DFT results

We ran PET-OMat-S (machine-learned potential) on fluorite-type PtIn2 and found that its volume is 22.5 Å³/atom. As measured, it has a volume of 21.48 Å³/atom (diffraction).